Calculated properties

compound	space group	system	functional	remark	result	measured
Zr2Sc2N3	C2/m, monoclinic	-	DFT (r2SCAN)	-	shear modulus 115 GPa; Young's modulus 284 GPa	-
PdMgLaSi2	I-4m2, tetragonal	-	r2SCAN+rVV10	-	elongation of the equilibrium shape 1; flatness of the equilibrium shape 1.019; share of the equilibrium shape on its main form of face 30 %; mean surface energy of the equilibrium shape 1.45 J/m²; formation energy of a 5 nm particle -0.585 eV per atom; sphericity of the equilibrium shape 0.96	-
KNbS2	P63/mmc	-	DFT (r2SCAN)	-	volume 20.2 Å³ per atom	volume 19.65 Å³/atom (diffraction)
PdAsTe (1 0 0)	P2_13, cubic	-	RPBE	-	adsorption energy of H by RPBE 0.14 eV; adsorption energy of OH by RPBE 0.36 eV; adsorption energy of H less that of OH by RPBE -0.22 eV	-
Y5Te3	Pnma, orthorhombic	-	DFT (r2SCAN)	-	shear modulus 29 GPa; Young's modulus 74 GPa	-
Pd7Mo	I4/mmm, tetragonal	-	DFT (r2SCAN)	the magnetic order is undecided	magnetic moment 0.00 μB per atom	-
Mn16O31F	Fmm2, orthorhombic	-	r2SCAN+U	the magnetic order is undecided	largest atomic moment 2.67 μB; magnetisation 0.01 T; size of the spin polarisation at Fermi level 18 %; lead of parallel spins over the best other order -15 meV per magnetic atom	-
InNaSe2	R-3m, rhombohedral	-	r2SCAN+rVV10	-	shear modulus 29 GPa; Young's modulus 71 GPa	-
Ni4Co4Fe (3 0 1)	I4/mmm, tetragonal	-	DFT (r2SCAN)	-	work function 4.94 eV	-
Co3MnZrSc	R3m, rhombohedral	-	DFT (r2SCAN)	-	largest atomic moment 2.93 μB; magnetisation 0.71 T; size of the spin polarisation at Fermi level 34 %; lead of parallel spins over the best other order 65 meV per magnetic atom	-
Tm4AsS3	Cmmm	(021) surface	r2SCAN+rVV10	-	surface energy 0.91 J/m²	-
CrTi15N16	Im-3m	-	DFT-PBEsol	-	volume 9.2 Å³ per atom	-
Cu15AgP16N32	I-4, tetragonal	-	r2SCANh	-	magnetic moment 0.00 μB per atom	-
AlCo2Fe2 (01-15)	R-3m, rhombohedral	-	DFT (r2SCAN)	-	work function 4.75 eV	-
PdPrSb (10-12)	P6_3/mmc, hexagonal	-	DFT (r2SCAN)	-	surface energy 0.90 J/m²	-
HoOs2	P63/mmc	(10-11) surface	DFT (r2SCAN)	-	surface energy 2.35 J/m²	-
SnZn2S4	I-42m, tetragonal	-	DFT (r2SCAN)	-	density 3.98 g/cm³; energy above competing phases 42 meV/atom; cohesive energy 3.28 eV/atom	-
SnBi4Te7	P-3m1, trigonal	-	HSE06+D3	-	volume 32.0 Å³ per atom	-
BiSb3	R-3m, rhombohedral	neutral Bi-site vacancy (VBi), Bi-rich conditions	r2SCAN+rVV10	-	formation energy 1.28 eV	-
Ga4MnLi3	I4/mmm, tetragonal	-	DFT (r2SCAN)	-	volume 14.5 Å³ per atom	-
antifluorite Mg2Ge	Fm-3m	-	B3LYP	-	magnetic moment 0.00 μB per atom	-
Ni5Co5Fe2	P4/mmm, tetragonal	-	DFT (r2SCAN)	-	calculated band gap 0.00 eV	-
IrCrO4	I4_1md, tetragonal	-	DFT (r2SCAN)	-	volume 10.1 Å³ per atom	-
Al3Ni2Th	P6/mmm, hexagonal	-	DFT (r2SCAN)	-	formation energy -0.67 eV per atom	-